tetragonal Ta$_{7}$Pt (#139); DFT (PBEsol); computed bandgap 0.00 eV
rhombohedral Ca$_{4}$Se$_{3}$ (#166), +0.5% isotropic strain within the (11$\bar{2}$0) plane; DFT-LDA; electronic density of states near the Fermi level (within about 0.2 eV) 0.191 states/eV per atom
La2SbTe (Cmme); PET-MAD-S 1.6 (machine-learned potential) (remark: without LO-TO splitting); highest phonon wavenumber at q = 0 (without LO–TO splitting) 135 1/cm
scheelite-type SrWO$_{4}$; mBJ; directionally averaged hole effective mass (harmonic mean) 3.193 mₑ
orthorhombic TiTaCu$_{5}$Pt (#25), -3.6% isotropic strain within the (001) plane; EAM (force field); elastic strain energy 20.92 meV per atom; average in-plane normal stress (+ tensile, − compressive) -7.242 GPa
ReIr3 (P63/mmc); HISS (remark: doubtful); electronic density of states near the Fermi level (within about 0.2 eV) 0.748 states/eV per atom
hexagonal NbMnGa (#194); HISS; total magnetic moment per atom 0.90 Bohr magnetons per atom
InAlSe2 (R-3m); RPA@r2SCAN; formation enthalpy -0.78 eV/atom
Cd2Hg4Se3Te3 (P3m1); PET-OMat-S (machine-learned potential); VRH shear modulus G 14.09 GPa; Young's modulus (Voigt–Reuss–Hill average) 37.49 GPa; single-crystal elastic constant C11 59.65 GPa; single-crystal elastic constant C12 26.47 GPa; single-crystal elastic constant C13 23.89 GPa; single-crystal elastic constant C33 63.53 GPa
orthorhombic Sr$_{3}$Ir$_{2}$CrO$_{9}$ (#63); r2SCAN meta-GGA; total magnetic moment per atom 0.14 Bohr magnetons per atom
C3H12InN (R3m), at 3 GPa; DFT-LDA; electron effective mass 2.06 mₑ
tetragonal BaBi$_{2}$PdO$_{5}$ (#127); DFT (PBEsol); median energy of optical excitations 4.309 eV
trigonal CuAlF$_{6}$ (#147), -0.8% isotropic strain within the (0001) plane; DFT (PBEsol) (remark: doubtful); max. atomic spin moment m$_{s}$ 0.953 μB; elastic strain energy 0.624 meV per atom; average in-plane normal stress (+ tensile, − compressive) -0.471 GPa
triclinic C$_{6}$H$_{5}$FN$_{2}$ (#2), pressurized to 3 GPa; r2SCAN+D4; mean atomic volume 8.6 Å3/atom
hexagonal MoTe$_{2}$ (#187); r2SCAN+rVV10; computed bandgap 0.94 eV; vs measured: MoTe2 (2H, P63/mmc): band gap = 1.0 eV
tetragonal W$_{3}$MoO$_{12}$ (#107), [100] axis strained uniaxially by -1.2%; PET-OMAD-S (machine-learned potential); elastic strain energy 3.015 meV per atom; uniaxial normal stress (compression negative) -5.698 GPa
orthorhombic IrSeBr (#59); rVV10; formation enthalpy -0.34 eV/atom
cubic MnFe$_{2}$Si (#225); PBEsol+DMFT; maximum long-time d-shell magnetic moment in the paramagnetic phase 2.705 μB; maximum equal-time d-shell moment 3.042 μB
monoclinic Ta$_{2}$MoGe$_{2}$Si$_{4}$ (#5); DFT (PBEsol); computed bandgap 0.00 eV
orthorhombic Pb$_{4}$TiRuO$_{8}$ (#65); DFT (PBEsol); mean atomic volume 13.8 Å3/atom
InGa6As5P2 (Imm2); PET-MAD-S 1.6 (machine-learned potential) (remark: without LO-TO splitting); highest phonon wavenumber at q = 0 (without LO–TO splitting) 354 1/cm
Fe7Co2Al3 (C2/m); EAM (force field); elastic-constant Debye temperature T$_{D}$ 473.7 K
tetragonal Mg$_{2}$Sc$_{2}$Au (#139); r2SCAN meta-GGA; mean atomic volume 21.7 Å3/atom
TaPt6Ga (P4/mmm); DFT (PBEsol); electronic density of states near the Fermi level (within about 0.2 eV) 0.211 states/eV per atom; VRH shear modulus G 99.57 GPa; Young's modulus (Voigt–Reuss–Hill average) 265.1 GPa; single-crystal elastic constant C11 370.0 GPa; single-crystal elastic constant C12 212.8 GPa; single-crystal elastic constant C13 207.8 GPa
rhombohedral BaIn$_{2}$SnO$_{6}$ (#148); r2SCAN meta-GGA; mean atomic volume 16.9 Å3/atom
Mn2InN (P63/mmc); DFT-LDA (remark: not the ground state; doubtful: it includes the strain energy of another functional's geometry); formation enthalpy -0.27 eV/atom
orthorhombic CsRb$_{2}$CdF$_{5}$ (#71), -2.25% isotropic strain within the (100) plane; PET-OMat-S+D3(BJ) (machine-learned potential); elastic strain energy 5.014 meV per atom; average in-plane normal stress (+ tensile, − compressive) -1.752 GPa
rhombohedral InGaZnO$_{4}$ (#160), under +4.5% shear between [11$\bar{2}$0] and [1$\bar{1}$00]; PET-OMat-S (machine-learned potential); elastic strain energy 4.322 meV per atom; τ 2.481 GPa
MnPt9Au2 (P4/mmm); BEEF-vdW; formation enthalpy -0.09 eV/atom
tetragonal Hf$_{2}$Ni$_{2}$GaBi (#115); QSGW; computed lowest direct bandgap 0.413 eV
monoclinic LaAlTiO$_{5}$ (#15), -3% isotropic strain within the (001) plane; HSE06 hybrid DFT; computed bandgap 5.19 eV
trigonal WV$_{2}$Se$_{4}$Te$_{2}$ (#156), without spin polarization; rev-vdW-DF2; mean atomic volume 22.2 Å3/atom